First-principles data

Calculations on hexagonal VRh3 in P63/mmc with MACE-MPA-0 (machine-learned potential) yield a volume of 13.8 Å³ per atom. Experimentally, VRh3 (Pm-3m) has a volume of 13.66 Å³/atom (diffraction).

With HSE06, we obtain for monoclinic SbAsV2O8 in P2 a density of 3.403 g/cm³, a mean distance to the nearest neighbour of 1.721 Å, a lattice constant a of 5.289 Å, a lattice constant b of 5.949 Å, a lattice constant c of 6.657 Å and a β of the conventional cell of 96.47 °.

Calculations on Sc4N2O3 in C2/m with HSE06 yield a computed band gap of 3.15 eV.

With r2SCAN, we obtain for tetragonal perovskite SrHfO3 (-0.75% biaxial strain in the (110) plane) a lowest optical phonon at the zone centre (negative if imaginary) of -86.61 cm⁻¹, a mean electronic relative permittivity of 4.087 and a long-wavelength refractive index (mean over directions) of 2.022.

With HSE06, we obtain for orthorhombic GaO in Imm2 a computed band gap of 2.81 eV.

With PBEsol, we obtain for orthorhombic Ti2CuB2 in Cmmm (remark: without LO-TO splitting) a highest zone-center phonon frequency of 859 cm⁻¹.

With HSEsol, we obtain for 1T-ZrTe2 in P-3m1 (+3% uniaxial strain along [11-20]) a computed band gap of 0.00 eV.

Calculations on tetragonal AgGaCl4 in I-4 with HSEsol yield a volume of 28.8 Å³ per atom.

With LDA, we obtain for orthorhombic MgCd2Se3 in Cmc21 a computed band gap of 1.10 eV.

With PBEsol, we obtain for rhombohedral CuNO3 in R-3c a volume of 9.8 Å³ per atom.

Calculations on monoclinic CaZn4O5 in C2/m with HSE06 yield a computed band gap of 3.15 eV.

Calculations on trigonal MoTaCN in P31m with PBEsol yield a bulk modulus of 317 GPa.